formula, symmetry, case, functional, remark, result, observed
clausthalite (lead selenide), -, -, r2SCAN+rVV10, -, mean atomic volume 29 Å³/atom, volume = 28.71 Å³/atom (diffraction)
LiLuPdSn, "F-43m, No. 216", -, SG4, -, lowest q = 0 optical phonon frequency ν_opt (minus sign if imaginary) 138.1 cm^-1; optical birefringence (extraordinary minus ordinary) 0.000, -
MgPt4Y, "F-43m, No. 216", -, mBEEF, -, mean atomic volume 17 Å³/atom, -
CuMgTiZn, "F-43m, No. 216", "(110) biaxial strain, ε = +3%", HSE06, -, calculated E_gap 0.0 eV, -
Al6CuNi5, "Immm, No. 71", -, r2SCAN, -, mean atomic volume 14 Å³/atom, -
AsIn3P2, "Imm2, No. 44", -, PET-MAD-S 1.6 (machine-learned potential), -, θD^el 262.2 K, -
ordered Zr0.5Ti0.5AgIn, "P-4m2, No. 115", -, HSE06, -, mean atomic volume 22 Å³/atom, -
ordered Cs0.5K0.5CaSb, "P4mm, No. 99", -, PBEsol, -, bulk modulus B 19 GPa, -
Pd8Te, "I4/mmm, No. 139", uniaxial strain ∥ [001]: +2%, LDA, -, density of states within about 0.2 eV of the Fermi energy 1.058 states/eV per atom, -
LaAg3AuIn, R3m, -, HSE06, -, mean atomic volume 21 Å³/atom, -
NSi3, "P6_322, No. 182", -, TM, -, density of states within about 0.2 eV of the Fermi energy 0.429 states/eV per atom, -
post-perovskite calcium stannate, -, uniaxial strain ∥ [100]: -1%, PBEsol, -, static dielectric constant 14, "unstrained CaSnO3 (perovskite, Pnma): static permittivity = 14 (ceramic, 293 K, at 1 MHz)"
CoAsS (cobalt sulfarsenide), "Pmn2_1, No. 31", shear strain of +3.6% between the [010] and [001] directions, r2SCAN, without LO-TO splitting, highest-frequency Γ mode without LO–TO splitting 399 cm^-1, -
CsRbAuAs, Ama2, -, r2SCAN, -, formation enthalpy -0.6 eV atom⁻¹, -
ordered Cd0.75Zn0.25Se, "P-4m2, No. 115", -, r2SCAN, without LO-TO splitting, highest-frequency Γ mode without LO–TO splitting 210 cm^-1, -
BaInPtSn2, "Imm2, No. 44", "(001) biaxial strain, ε = +1.6%", SG4, -, mean atomic volume 27 Å³/atom, -
ordered Cs0.5K0.5BeBr3, "Cm, No. 8", -, LDA, doubtful: it relaxed to a cell whose proportions differ from the given one's by over 8%, calculated E_gap 4.3 eV, -
FeNb2V3, "R-3m, No. 166", "(0001) biaxial strain, ε = +1.5%", SevenNet-l3i5 (machine-learned potential), -, energy relative to the unstrained structure 4.181 meV per atom; mean in-plane stress (negative in compression) 3.046 GPa, -
Ag2AlPd2, "Fmmm, No. 69", -, vdW-DF-cx, -, density of states within about 0.4 eV of the Fermi energy 0.273 states/eV per atom, -
CsIrTe2, "P6_3/mmc, No. 194", -, PBEsol, -, mean atomic volume 30 Å³/atom, -
NbW, "Fd-3m, No. 227", uniaxial strain ∥ [001]: -2%, r2SCAN, without LO-TO splitting, highest-frequency Γ mode without LO–TO splitting 256 cm^-1, -
AlCTi3, "Pm-3m, No. 221", -, LDA, -, formation enthalpy -0.6 eV atom⁻¹, -
ordered Ga0.4Sc0.4Al0.2N, "R3m, No. 160", -, r2SCAN, without LO-TO splitting, highest-frequency Γ mode without LO–TO splitting 735 cm^-1, -
Sc3Zr, "Pmm2, No. 25", -, TPSS, -, density of states within about 0.2 eV of the Fermi energy 1.740 states/eV per atom; average Fermi velocity 1.784 10⁵ m/s, -
CaNi, "P6_3/mmc, No. 194", -, HSE03, -, calculated E_gap 0.0 eV, -
N2SnSr, "I-42d, No. 122", -, mBEEF, -, calculated E_gap 1.6 eV, -
Al3CuNbTa, "R3m, No. 160", uniaxial strain ∥ [1-100]: +1%, PET-MAD-S 1.6 (machine-learned potential), -, energy relative to the unstrained structure 1.250 meV per atom; longitudinal stress in uniaxial tension (+) or compression (−) 2.630 GPa, -
MgAuGa, F-43m, -, r2SCAN, without LO-TO splitting, highest-frequency Γ mode without LO–TO splitting 239 cm^-1, -
CuMgScZn, "F-43m, No. 216", -, LDA, -, density of states within about 0.2 eV of the Fermi energy 0.552 states/eV per atom; average Fermi velocity 5.255 10⁵ m/s, -
Cs5K3S2Se2, Cm, -1.2% uniaxial strain along [100], HSE06, -, calculated E_gap 2.8 eV, -
H6IrKPb, "P3m1, No. 156", -, PBEsol, -, shear modulus (VRH average) 9.39 GPa; isotropic Young's modulus in the Voigt–Reuss–Hill (VRH) scheme 24.11 GPa; elastic stiffness constant C11 56.37 GPa; elastic stiffness constant C12 20.30 GPa; elastic stiffness constant C13 6.51 GPa, -
C4NbVW2, "Cmmm, No. 65", -, HSE12s, -, calculated E_gap 0.0 eV, -